Calculated properties

AgAl2Ru3Ti2 (#123)
functional: PBEsol
remark: without LO-TO splitting
highest zone-center phonon frequency: 394 cm-1

Ag4CaP2 (#65), at 10 GPa
functional: MACE-MPA-0 (machine-learned potential)
remark: without LO-TO splitting
highest zone-center phonon frequency: 464 cm-1

B2 ZnMn (Pm-3m), on the lattice of TaMn
functional: HSE06
remark: without LO-TO splitting
highest zone-center phonon frequency: 235 cm-1

yttrium oxyselenide (#164)
functional: PBEsol
remark: without LO-TO splitting
highest zone-center phonon frequency: 455 cm-1

Ag4La3LuO4 (#107)
functional: PBEsol
remark: without LO-TO splitting
highest zone-center phonon frequency: 561 cm-1

Cd5MgTe7Zn (#8), at 4 GPa
functional: PBEsol
remark: without LO-TO splitting
highest zone-center phonon frequency: 289 cm-1

Ni2Sc3Zn (#123)
functional: HSE06
remark: without LO-TO splitting
highest zone-center phonon frequency: 266 cm-1

wurtzite carborundum, -3% [0001] uniaxial strain
functional: PBEsol
remark: without LO-TO splitting
highest zone-center phonon frequency: 875 cm-1
experiment: unstrained SiC (3C (zinc blende), F-43m): highest zone-centre phonon = 797.5 cm⁻¹ (292 K, FTIR reflectance)